CHGNet 0.3.0 (machine-learned potential) run on AgNa4Cl5 (Immm), (001) in-plane biaxial strain of -4.5%, no out-of-plane cell relaxation finished: energy relative to the unstrained structure = 17.64 meV atom⁻¹, direction-averaged in-plane stress σ_ip (positive for tension) = -3.123 GPa
DFT-PBE run on ordered AlSb0.5P0.5 (P-4m2) finished: atomic volume = 25.2 Å^3/atom
PET-OMat-S (machine-learned potential) run on Cr6C5 (C2/m) finished: lowest optical phonon frequency at Γ (imaginary shown as negative) = 174.8 cm-1
PBE+D3(BJ) run on TaReSe4 (P-6m2), at 2 GPa finished: DOS within ~0.2 eV of E_F = 0.746 states/eV per atom
HSE06@PBE run on ordered W0.75Mo0.25S2, two-dimensional crystal, in-plane uniaxial ε = +1%, ⊥ shortest lattice translation finished: calculated energy gap = 2.34 eV
DFT-PBE run on Mn6IrNiN2 (Fm-3m) finished: formation energy per atom = -0.16 eV atom⁻¹
DFT-PBE run on RbAu3Se2 (P-3m1) finished: atomic volume = 32.1 Å^3/atom; vs expt.: volume = 28.17 Å³/atom (diffraction)
DFT-PBEsol run on ordered Hf0.25Zr0.75O2 (P-4m2) finished: electron effective mass = 0.83 m0